1. SnSi2 (Cm): PBE (remark: doubtful: it includes the strain energy of another functional's geometry) formation energy per atom 0.1 eV per atom
2. MnCd3O4 (P4/mmm): revPBE formation energy per atom -1.0 eV per atom
3. Gd4ScRu24 (I-43m): PBE+U formation energy per atom 0.0 eV per atom
4. InGaS3 (Cm): LDA formation energy per atom -0.7 eV per atom
5. ordered Cs0.2Rb0.8 (C2/m): PET-OMAD-S (machine-learned potential) formation energy per atom 0.0 eV per atom
6. HfNb3O8 (Pmmm): vdW-DF-C09 (remark: doubtful: it includes the strain energy of another functional's geometry) formation energy per atom -3.0 eV per atom
7. Ba3Co2O5 (Immm): PBE+U formation energy per atom -2.2 eV per atom
8. L12 PdAu3 (Pm-3m): LDA formation energy per atom -0.1 eV per atom; vs experiment: PdAu3 (alloy, Fm-3m): formation enthalpy = -32 kJ/mol (298 K, direct reaction calorimetry)
9. InN (P-6m2), started as WC type: PET-OMat-S (machine-learned potential) (remark: doubtful: it includes the strain energy of another functional's geometry) formation energy per atom 0.6 eV per atom; vs experiment: InN (P63mc): formation enthalpy = -4.8 kcal/mol (298 K)
10. V2MnFe (P4/mmm): PET-OMat-S (machine-learned potential) formation energy per atom -0.2 eV per atom
11. Pb3CdTe4 (I4/mmm): r2SCAN formation energy per atom -0.5 eV per atom
12. VTa2NbN4 (P3m1): rev-vdW-DF2 (remark: doubtful: it includes the strain energy of another functional's geometry) formation energy per atom -0.9 eV per atom
13. Pd2HgSe3 (P-3m1): optB86b-vdW (remark: doubtful: it includes the strain energy of another functional's geometry) formation energy per atom -0.3 eV per atom
14. SnSiSe4 (P-3m1): PBE+D3(BJ) formation energy per atom -0.3 eV per atom
15. Li6CoBi2 (P-62m): LDA (remark: doubtful: it includes the strain energy of another functional's geometry) formation energy per atom -0.1 eV per atom
16. α-Ga4GeO8: LDA formation energy per atom -2.1 eV per atom
17. polar orthorhombic HfO2 (Pca2_1): PBE formation energy per atom -3.6 eV per atom; vs experiment: HfO2 (phase not stated): formation enthalpy = -1118 kJ/mol (298 K)
18. KNbCl6 (I-4m2): MS2 (remark: doubtful: it includes the strain energy of another functional's geometry) formation energy per atom -1.6 eV per atom
19. Mg3CdZn2O6 (Cm): PBEsol+D3 formation energy per atom -2.0 eV per atom
20. VTaNbC3 (P3m1): PET-OMat-S (machine-learned potential) formation energy per atom -0.5 eV per atom
21. PbSrZr2O6 (Cmmm): r2SCAN formation energy per atom -3.2 eV per atom
22. AgCrZrSe4 (P2/m): PBEsol (remark: doubtful: it includes the strain energy of another functional's geometry) formation energy per atom -0.7 eV per atom
23. In3GaP4 (R3m): PET-OMAD-S (machine-learned potential) formation energy per atom -0.2 eV per atom
24. InAlPSb (P-4m2): PBEsol+D3 (remark: doubtful: it includes the strain energy of another functional's geometry) formation energy per atom -0.2 eV per atom
25. CsKZnSe2 (P-4m2): vdW-DF-C09 formation energy per atom -0.7 eV per atom
26. VMn2Hf (Fm-3m): PBE (remark: doubtful: it includes the strain energy of another functional's geometry) formation energy per atom -0.1 eV per atom
27. YLiH2F2 (R3m): SevenNet-l3i5+D3(BJ) (machine-learned potential) formation energy per atom -1.9 eV per atom
28. rocksalt GeSe (Fm-3m): PBE formation energy per atom -0.3 eV per atom; vs experiment: GeSe (Pnma): formation enthalpy = -50.3 kJ/mol (298.15 K, fluorine combustion calorimetry)
29. Ba2PbGeF12 (C2/m): BLYP formation energy per atom -2.9 eV per atom
30. ZnC2Se2 (Pc): RPBE (remark: doubtful: it includes the strain energy of another functional's geometry) formation energy per atom 0.9 eV per atom
31. CoNiSi4 (R-3m): PBEsol formation energy per atom -0.6 eV per atom
32. Cd2ZnS2Se (P3m1): LDA (remark: doubtful: it includes the strain energy of another functional's geometry) formation energy per atom -0.6 eV per atom